Simulation summary

Cd2OF2 (space group No. 115) / rev-vdW-DF2 / V/N: 14.7 Å³/atom
Ca3Rh(CN)3 (space group No. 176) / r2SCAN / V/N: 16.1 Å³/atom
InTaOF4 (space group P-1) / r²SCAN+rVV10 / V/N: 16.1 Å³/atom
Nd2Ti3O9 (space group Pnma) / r2SCAN / V/N: 12.2 Å³/atom
NbOI2 (space group C2) / optB86b-vdW / V/N: 27.0 Å³/atom
NaLiZnO2 (space group No. 12) / r2SCAN / V/N: 11.5 Å³/atom
Sr3MoN4 (space group No. 161) / r2SCAN / V/N: 17.1 Å³/atom [expt.: Sr3MoN4 (C2/c): volume 18.70 Å³/atom (293 K, diffraction)]
TlSCN (space group R3m) / r2SCAN / V/N: 27.5 Å³/atom
NaCl (space group No. 216) / r2SCAN / V/N: 29.4 Å³/atom [expt.: NaCl (Fm-3m): volume 21.99 Å³/atom (293 K, diffraction)]
Be (space group Pm-3n) / r2SCAN / V/N: 8.1 Å³/atom [expt.: Be (P63/mmc): volume 8.11 Å³/atom (diffraction)]
ordered TlI0.5Cl0.5 (space group No. 225) / r²SCAN+rVV10 / V/N: 32.2 Å³/atom
HgCdSiTe4 (space group No. 113) / r²SCAN+rVV10 / V/N: 33.7 Å³/atom
ordered Na0.5Li1.5ZrN2 (space group No. 156) / r2SCAN / V/N: 11.3 Å³/atom
NaYO2 (space group No. 194) / r2SCAN / V/N: 14.0 Å³/atom [expt.: NaYO2 (C2/c): volume 13.62 Å³/atom (diffraction)]
Zr2CoP (space group No. 59) / r2SCAN / V/N: 16.5 Å³/atom
LiCaSb (space group No. 194) / r2SCAN / V/N: 24.8 Å³/atom
V2OsSi2 (space group P4/mbm) / r2SCAN / V/N: 12.9 Å³/atom
PbZrS3 (space group No. 62) / PBEsol / V/N: 23.2 Å³/atom [expt.: volume 23.63 Å³/atom (diffraction)]
PbSiTe3 (space group Cmc21) / r²SCAN+rVV10 / V/N: 35.8 Å³/atom
ScAl3O3N2 (space group No. 186) / r2SCAN / V/N: 10.4 Å³/atom
ordered PtHg0.5Zn0.5 (space group No. 47) / r2SCAN / V/N: 16.0 Å³/atom
Cs2NaBiBr6 (space group No. 164) / r²SCAN+rVV10 / V/N: 35.8 Å³/atom
WOSCl (space group No. 12) / r²SCAN+rVV10 / V/N: 19.1 Å³/atom
Tl2PbSe2 (space group No. 164) / r²SCAN+rVV10 / V/N: 31.0 Å³/atom